Calculated properties

Sr4AlRuO8 (Cmmm) by r²SCAN -> cell volume per atom 13.2 Å3/atom
L12 FePd3 by r²SCAN (remark: without LO-TO splitting) -> ω_max(Γ) 218 cm-1
TlFe2S3 (P21/m) by r²SCAN -> cell volume per atom 23.1 Å3/atom [experimental value: TlFe2S3 (Cmcm): volume = 22.03 Å³/atom (diffraction)]
CaGeS2 (Pmc2_1), at 600 K by r²SCAN -> lattice thermal conductivity along the a axis within a single 100 nm grain 1.6 W/(m·K), lattice contribution to the thermal conductivity along b within one grain of size 100 nm 1.3 W/(m·K), c-axis lattice thermal conductivity of a single 100 nm grain 0.81 W/(m·K)
NaSr2IO6 (P2_1/c) by r²SCAN -> root-mean-square displacement of Na along one axis at 298 K 0.091 Å, root-mean-square displacement of Sr along one axis at 298 K 0.092 Å, root-mean-square displacement of I along one axis at 298 K 0.063 Å, root-mean-square displacement of O along one axis at 298 K 0.101 Å
MgZn2P2 (P-3m1) by r²SCAN -> calculated energy band gap 0.93 eV
Ca2GaRhO5 (Cmc21) by r²SCAN -> highest electromechanical coupling k² in the thickness-shear mode 13.6 %, maximum e_31,f 1.46 C/m2, maximum harvesting FOM (e_31,f)²/(ε_0ε_r) 15.1 GPa
Bi4Ru6O19 (P1) by r²SCAN (remark: has imaginary modes; may be too low, without LO-TO splitting) -> phonon cutoff frequency 745 cm-1
Na2Se2 (P6_3/mmc), at 300 K by r2SCAN+rVV10 -> cubic anharmonic force as a percentage of the harmonic force at classical thermal displacements 28, percent 4-phonon contribution to τ⁻¹ of heat-carrying phonons 13, percentage of κ_lat carried by phonon coherences 9
LiLa4NiO8 (Cmmm) by r2SCAN+U -> root mean square displacement (RMSD) of Ni along the crystallographic a axis at 298 K 0.050 Å, b-axis RMS displacement of Ni at 298 K 0.081 Å, rms displacement of Ni along c at 298 K 0.051 Å, root mean square displacement (RMSD) of O along the crystallographic a axis at 298 K 0.096 Å, b-axis RMS displacement of O at 298 K 0.088 Å, rms displacement of O along c at 298 K 0.100 Å
Li3RuO4 (P2/c), at 300 K by r²SCAN -> phonon thermal conductivity along the a axis 3.4 W/(m·K), lattice thermal conductivity along the b axis 3.4 W/(m·K), phonon thermal conductivity parallel to c 4.1 W/(m·K)
Mg2ScSbO6 (R3) by r²SCAN (remark: signs depend on the cell's orientation) -> ionic part of the EO coefficient r33 2.53 pm/V, ionic part of the EO coefficient r13 -1.41 pm/V, ionic part of the EO coefficient r22 -0.74 pm/V, ionic part of the EO coefficient r11 0.47 pm/V, ionic part of the EO coefficient r51 -0.12 pm/V, ionic part of the EO coefficient r41 0.40 pm/V
Ca2ZrO4 (Pbam), at 300 K by r²SCAN -> median free path ℓ of the phonons that carry heat 26 nm, thermal-conductivity-weighted median phonon group velocity 3.8 km s⁻¹, median relaxation time τ of the heat carriers 6.1 ps
LaRhGe2 (Cmcm) by r²SCAN -> phonon cutoff frequency 253 cm-1, first moment of the normalized phonon density of states 140 cm-1, Θ_D from the first moment of the phonon DOS 268 K, maximum phonon gap 0 cm-1, zero-point energy (ZPE) 26.0 meV atom⁻¹, c_V(298 K) 0.247 J g⁻¹ K⁻¹
wurtzstannite Cu2ZnSnS4, XPS Cu 2p signal, reference: copper, in space group 225 by r²SCAN -> core-level binding energy referenced to the VBM 932.31 eV, BE shift -0.39 eV, initial-state contribution to the binding energy shift -1.30 eV, final-state screening contribution to the chemical shift 0.92 eV
ScZr3Sb2 (I4mm) by r²SCAN -> formation energy per atom -0.79 eV per atom